First-principles data

1. chalcopyrite CuAlS2 (I-42d), +4.5% uniaxial strain along [100], other dimensions held: PBE average nearest-neighbor distance 2.326 Å, distance from aluminum to the closest atom in its first coordination shell 2.310 Å, maximum first-shell bond length around aluminum 2.311 Å
2. beta-quartz SiO2, +1% uniaxial strain along [0001], other dimensions held: PBE conduction-band effective mass 0.52 m₀ [measured: SiO2 (amorphous): electron mass 0.5 m_e (film, tunnelling effective mass, thermally grown thin oxide, Fowler-Nordheim tunnelling)]
3. orthorhombic Li2TaNbO6 (Pmm2, orthorhombic): SevenNet-l3i5 (machine-learned potential) average volume per atom 12.8 Å³ per atom
4. monoclinic Al2Ga2SiO8 (C2/m, monoclinic): MACE-MPA-0 (machine-learned potential) frequency of the lowest Γ-point optical mode (negative values denote imaginary frequencies) 110.8 1/cm
5. delta′-NbN (P63/mmc): optB88-vdW average volume per atom 11.0 Å³ per atom [measured: volume 10.55 Å³/atom (diffraction)]
6. tetragonal Na2Mg2CS (P4mm, tetragonal), -1.5% biaxial strain in the (001) plane: PW91 conduction-band effective mass 0.18 m₀
7. B2 HfCo (Pm-3m): PBE magnetic moment 0.46 Bohr magnetons per atom
8. orthorhombic CdInAlO4 (Imma, orthorhombic): SevenNet-l3i5 (machine-learned potential) frequency of the lowest Γ-point optical mode (negative values denote imaginary frequencies) 99.43 1/cm
9. trigonal SnSSe (P3m1, trigonal): PBE+D3(BJ) crystal density 5.574 g cm⁻³, average nearest-neighbor distance 2.720 Å, cell length a 3.730 Å, lattice parameter c 22.72 Å, average nearest-neighbor distance at the 6-coordinate Sn site 2.736 Å
10. rhombohedral ZnSnO3 (R32, rhombohedral): MACE-MPA-0 (machine-learned potential) average volume per atom 11.8 Å³ per atom
11. trigonal Ge3Si (P3m1, trigonal), -1.5% biaxial strain in the (0001) plane: SevenNet-0 (machine-learned potential) E(ε) − E(0) 3.183 meV/atom, mean in-plane stress (negative in compression) -1.527 GPa
12. cubic GeSiO4 (F-43m, cubic), at 5 GPa: PBE cell length a 7.630 Å, crystal density 2.463 g cm⁻³, average nearest-neighbor distance 1.616 Å
13. HfSSe (P3m1), +1.5% shear strain between [0001] and [1-100]: PBE+D3(BJ) E(ε) − E(0) 0.205 meV/atom, shear stress τ 0.182 GPa
14. fluorite-type PtGa2 (Fm-3m, cubic): PET-OMAD-S (machine-learned potential) average volume per atom 17.3 Å³ per atom [measured: volume 17.21 Å³/atom (diffraction)]
15. cubic diamond (C), +2% biaxial strain in the (001) plane, other dimensions held: GW (G0W0 from PBE) calculated energy band gap 4.93 eV [measured: unstrained C (diamond, Fd-3m): band gap 5.5 eV (298 K)]
16. orthorhombic InAg3O2 (Pmma, orthorhombic): PBEsol average volume per atom 17.6 Å³ per atom
17. hexagonal V2STe2 (P-6m2, hexagonal), spins alternating (11-20) planes: optB86b-vdW DOS near EF (about ±0.4 eV) 0.793 states/eV per atom, maximum spin magnetic moment on a single atom 1.037 Bohr magnetons
18. Zn7S6Se (Imm2), -1.5% biaxial strain in the (001) plane, other dimensions held: r²SCAN average nearest-neighbor distance 2.315 Å, distance from zinc to the closest atom in its first coordination shell 2.304 Å, maximum first-shell bond length around zinc 2.413 Å
19. tetragonal SrTiN2 (P4/nmm, tetragonal): AM05 (remark: doubtful) conduction-band effective mass 0.21 m₀
20. Sn6SiC5 (Cm), at 2 GPa: PBEsol average volume per atom 16.7 Å³ per atom
21. Si: r²SCAN (remark: without LO-TO splitting) top zone-centre optical mode 518 1/cm [measured: highest zone-centre phonon 520 cm⁻¹ (diamond cubic, single crystal, micro-Raman)]
22. Zn5Se2Te3 (R3m), -2% biaxial strain in the (10-10) plane: SevenNet-0+D3(BJ) (machine-learned potential) E(ε) − E(0) 4.756 meV/atom, mean in-plane stress (negative in compression) -1.487 GPa
23. GaNbS4 (P2/m): PET-OMAD-S+D3(BJ) (machine-learned potential) (remark: without LO-TO splitting) top zone-centre optical mode 355 1/cm
24. hexagonal Sc2Mg (P6_3/mmc, hexagonal): PBEsol ΔHf 0.05 eV atom⁻¹
25. orthorhombic CdHg2Zn2S5 (Imm2, orthorhombic), +1.5% biaxial strain in the (010) plane: HSE06@PBE calculated energy band gap 1.53 eV
26. rhombohedral BiAlO3 (R3c, rhombohedral): HSE06 calculated smallest valence-to-conduction band gap at the same k-point 4.041 eV
27. RbCuF3 (Pm-3m), on the lattice of RbMnF3: PBEsol calculated energy band gap 0.00 eV
28. cubic CaF2 (Fm-3m, cubic), +1% biaxial strain in the (111) plane: HSE06@PBE calculated energy band gap 9.76 eV [measured: unstrained CaF2 (Fm-3m): band gap 12.0 eV (approximate value)]
29. monoclinic NbSb2 (C2/m, monoclinic), +0.8% biaxial strain in the (010) plane: r²SCAN E(ε) − E(0) 1.847 meV/atom, mean in-plane stress (negative in compression) 1.701 GPa
30. cubic Mn (Fm-3m, cubic): LDA compression modulus 347 GPa [measured: Mn (I-43m): bulk modulus 118 GPa (293 K)]
31. tetragonal SrBaHfTiO6 (P4/mmm, tetragonal): HSE03 calculated energy band gap 2.91 eV
32. TiCu (P63/mmc): EAM (force field) (remark: doubtful: it relaxed to a cell whose proportions differ from the given one's by over 8%) frequency of the lowest Γ-point optical mode (negative values denote imaginary frequencies) 78.78 1/cm